| crystal | symmetry | system | method | remark | top zone-centre optical mode [cm⁻¹] | measured |
|---|---|---|---|---|---|---|
| AuHg2Sc | Fm-3m, cubic | - | PET-MAD-S 1.6 (machine-learned potential) | without LO-TO splitting | 160 | - |
| ordered Mg0.25Zn0.75S | P3m1, trigonal | -2.4% uniaxial strain along [0001] | GGA-PBEsol | without LO-TO splitting | 394 | - |
| AuC4Rb4Rh | P-3m1, trigonal | - | MACE-MPA-0 (machine-learned potential) | without LO-TO splitting | 1735 | - |
| Al2Pd3Ti | P-3m1, trigonal | - | PET-OMat-S (machine-learned potential) | without LO-TO splitting | 258 | - |
| AsIMg2 | R3m, rhombohedral | - | GGA-PBEsol | without LO-TO splitting | 344 | - |
| PbGe2Te3 | P-3m1 | - | GGA-PBE | without LO-TO splitting | 150 | - |
| silver(II) oxide | P4_2/mmc, tetragonal | -1.6% biaxial strain in the (001) plane | GGA-PBEsol | without LO-TO splitting | 483 | - |
| ordered Sn0.25Ge0.75 | P6_3mc, hexagonal | +1% biaxial strain in the (0001) plane | r²SCAN | without LO-TO splitting | 259 | - |
| wurtzite boron phosphide | - | - | PET-OMat-S (machine-learned potential) | without LO-TO splitting | 799 | BP (zinc blende, F-43m): highest zone-centre phonon = 794 cm⁻¹ (300 K, Raman scattering) |
| ordered ZnSe0.25S0.75 | P-43m, cubic | - | r2SCAN+D4 | without LO-TO splitting | 317 | - |
| S4SnZr | P-3m1, trigonal | - | rVV10 | without LO-TO splitting | 334 | - |
| TaNbW2 | F-43m | at 3 GPa | PET-OMAD-S (machine-learned potential) | without LO-TO splitting | 233 | - |
| platinum disulfide | P-3m1, trigonal | - | PET-MAD-S 1.6+D3(BJ) (machine-learned potential) | doubtful: it relaxed to a cell whose proportions differ from the given one's by over 8%; without LO-TO splitting | 352 | PtS2 (P-3m1): highest zone-centre phonon = 343 cm⁻¹ (film, Raman) |
| SrBaHf2O6 | P4/mmm | +1.6% biaxial strain in the (110) plane, other dimensions held | CHGNet 0.3.0 (machine-learned potential) | without LO-TO splitting | 641 | - |
| PbBi2Te4 | - | sheet | LDA | without LO-TO splitting | 147 | - |
| rock-salt strontium selenide | Fm-3m, cubic | +1% biaxial strain in the (001) plane | GGA-PBEsol | without LO-TO splitting | 141 | unstrained SrSe (Fm-3m): zone-centre TO phonon = 141 cm⁻¹ |
| InAuSb2 | P3m1 | - | PET-MAD-S 1.6 (machine-learned potential) | without LO-TO splitting | 169 | - |
| CuPt-ordered Ga0.5Al0.5As | - | +3.6% uniaxial strain along [0001], other dimensions held | PET-OMAD-S (machine-learned potential) | without LO-TO splitting | 336 | - |
| Co3GeRuSi3 | R3, rhombohedral | - | SevenNet-l3i5 (machine-learned potential) | without LO-TO splitting | 399 | - |
| ordered Ga0.5Al0.5As0.5Sb0.5 | R3m, rhombohedral | - | GGA-PBE | without LO-TO splitting | 343 | - |
| CsCl-type RuSi | Pm-3m | +2% biaxial strain in the (001) plane | GGA-PBE | without LO-TO splitting | 201 | - |
| NaP4ScZn4 | P2/m, monoclinic | - | PET-OMat-S (machine-learned potential) | without LO-TO splitting | 330 | - |
| Al2N7Sc3Y2 | Imm2, orthorhombic | - | PET-MAD-S 1.6+D3(BJ) (machine-learned potential) | without LO-TO splitting | 743 | - |
| InN3Sc2 | Immm, orthorhombic | - | GGA-PBE | without LO-TO splitting | 532 | - |